[r2SCANh] AgC4N3 in Cm, Co substituting for Ag, 1 in 4: calculated widest gap near the Fermi level = 2.257 eV, calculated gap between filled and empty levels = 2.257 eV, net spin moment of the cell = 2 μB, largest spin moment on one atom = 1.953 μB
[HSE06] RbMgBiCl6 in P312: calculated widest gap near the Fermi level = 4.964 eV, calculated gap between filled and empty levels = 4.964 eV
[HSE06+D3(BJ)] SnPtS3Se in Cm, As substituting for Se (next to 3 Sn), 1 in 6: calculated widest gap near the Fermi level = 1.353 eV, calculated gap between filled and empty levels = 0.000 eV
[HSE12] CaSnO3 in R-3: calculated widest gap near the Fermi level = 5.290 eV, calculated gap between filled and empty levels = 5.290 eV [observed: band gap 4.4 eV (powder, optical absorption)]
[r2SCAN+D4] CdZnSi2P4 in I-4, Hg substituting for Cd, 1 in 5: calculated widest gap near the Fermi level = 1.717 eV, calculated gap between filled and empty levels = 1.717 eV
[PBE0] SiO2 in R-3, Ge_Si defect, 1 in every 12 substituted (remark: doubtful: the cell isn't fully relaxed): calculated widest gap near the Fermi level = 7.973 eV, calculated gap between filled and empty levels = 7.973 eV [observed: undoped SiO2 (amorphous, fused silica): band gap 8.7 eV]
[CAM-B3LYP] tetragonal PbTiO3, Ru_Ti defect, 1 in every 8 substituted: calculated widest gap near the Fermi level = 5.322 eV, calculated gap between filled and empty levels = 5.322 eV, net spin moment of the cell = 2 μB, largest spin moment on one atom = 1.443 μB
[HSE06] clinopyroxene MnGeO3, Ga_Ge defect, 1 in every 8 substituted (remark: not the ground state): calculated widest gap near the Fermi level = 1.082 eV, calculated gap between filled and empty levels = 0.765 eV, net spin moment of the cell = 39 μB, largest spin moment on one atom = 4.409 μB
[HSE06+D3(BJ)] W2Mo2S5Te3 in Pm, I_Te defect (site 1 of 3), 1 in every 6 substituted: calculated widest gap near the Fermi level = 0.848 eV, calculated gap between filled and empty levels = 0.000 eV
[HSE06] TiSn3S4Se4 in C2, Cl substituting for Se (site 1 of 2), 1 in 8: calculated widest gap near the Fermi level = 0.892 eV, calculated gap between filled and empty levels = 0.000 eV
[HSE06] ScInGaN3 in Cm, Ti_Sc defect (site 1 of 2), 1 in every 6 substituted: calculated widest gap near the Fermi level = 2.326 eV, calculated gap between filled and empty levels = 0.000 eV
[r2SCAN+rVV10] K2CdPbO4 in P2/m: calculated widest gap near the Fermi level = 1.243 eV, calculated gap between filled and empty levels = 1.172 eV